Computed values

crystal	symmetry	case	theory	remark	result	observed
ZrWB4	Immm, no. 71	-	GGA-PBEsol	-	volume 9.3 Å³ per atom	-
CaYPt2	P4/mmm, no. 123	+0.75% [001] uniaxial strain	rSCAN	doubtful	Fermi velocity averaged over the Fermi surface 7.071 10⁵ m/s	-
CdZn2SeTe2	P3m1	-	r²SCAN	-	crystallographic density Dx 5.568 g cm⁻³; ⟨dNN⟩ 2.619 Å; lattice parameter a 4.314 Å; unit-cell edge length c 10.68 Å; mean distance between the cadmium site and the 4 closest atoms 2.736 Å	-
LaAlGe	P-6m2	-	GGA-PBEsol	-	calculated energy band gap 0.00 eV	LaAlGe (body-centred tetragonal, LaPtSi type, I41md): band gap 0 eV (metallic, no gap)
Ge3S4Se2	C2/m, no. 12	-	rev-vdW-DF2	-	electronic DOS in a window of about ±0.2 eV centered on the Fermi energy 0.106 states/eV per atom	-
Ge2SnTe2S2	Cm, no. 8	-	rev-vdW-DF2	-	volume 26.9 Å³ per atom	-
Y3Sc5O4	C2, no. 5	-	r²SCAN	-	softest optical mode frequency at q = 0 (negative if unstable) 68.06 cm-1	-
TaMoVCrC2	P4mm, no. 99	+1% [110] uniaxial strain	r²SCAN	-	electronic DOS in a window of about ±0.2 eV centered on the Fermi energy 0.499 states/eV per atom; strain energy per atom 1.937 meV atom⁻¹; tension-positive uniaxial stress 5.479 GPa	-
HgSiSe	Pmn21, no. 31	-	GGA-PBEsol	-	volume 21.9 Å³ per atom	-
In3GaAl2P6	P-4m2, no. 115	-	r²SCAN	-	volume 22.9 Å³ per atom	-
Na2TlInF6	R3, no. 146	-	SevenNet-0 (machine-learned potential)	-	shear modulus (VRH average) 11.86 GPa; VRH Young's modulus 31.27 GPa; elastic stiffness constant C11 50.23 GPa; elastic stiffness constant C12 24.00 GPa; elastic stiffness constant C13 19.24 GPa; elastic stiffness constant C33 36.94 GPa	-
LaZrN2	R-3m, no. 166	in the YZrN2 lattice	r2SCAN+D3(BJ)+SOC	-	electronic DOS in a window of about ±0.2 eV centered on the Fermi energy 0.221 states/eV per atom; Fermi velocity averaged over the Fermi surface 8.455 10⁵ m/s	-
Ba2LaTaO6	Fm-3m	-	PET-OMat-S (machine-learned potential)	-	softest optical mode frequency at q = 0 (negative if unstable) -126.5 cm-1	-
AlIn6GaN8	P3m1, no. 156	-	GGA-PBEsol	-	shear modulus (VRH average) 60.21 GPa; VRH Young's modulus 158.8 GPa; elastic stiffness constant C11 226.7 GPa; elastic stiffness constant C12 106.9 GPa; elastic stiffness constant C13 94.38 GPa; elastic stiffness constant C33 267.8 GPa	-
Pt5Ni	Amm2, no. 38	-	PBEsol+DMFT	-	maximum long-time d-shell magnetic moment in the paramagnetic phase 0.472 μ_B; largest instantaneous d-shell magnetic moment 1.061 μ_B; m*/m_band 1.282	-
KPF6	Fm-3m, no. 225	-	HSE	-	calculated smallest direct gap 9.457 eV	-
delafossite CuInO2	R-3m	-	GW (G0W0@PBEsol)	-	calculated smallest direct gap 1.924 eV	-
TiNb6Ga	Amm2, no. 38	-	GGA-PBEsol	-	θD from the mean sound velocity 286.7 K	-
ReAlSn	P4/nmm	-	GGA-PBEsol	-	incompressibility 166 GPa	-
AlAs	P42/mnm, no. 136	-	DFT-LDA	-	volume 23.6 Å³ per atom	AlAs (F-43m): volume 22.67 Å³/atom (diffraction)
Lu2ZrN2	R-3m, no. 166	-	rVV10	-	incompressibility 128 GPa	-
MgHfIrGa	F-43m	-	SCAN	-	formation enthalpy -0.69 eV/atom	-
Li2InAlSe2S2	C2, no. 5	-	HSE	doubtful: it includes the strain energy of another functional's geometry	ΔE_mix vs. I-4 Li2InAlSe4 and I-4 Li2InAlS4 4.843 meV atom⁻¹	-
SnGe3	P3m1, no. 156	-	r2SCAN+D3(BJ)	-	electronic DOS in a window of about ±0.2 eV centered on the Fermi energy 0.046 states/eV per atom	-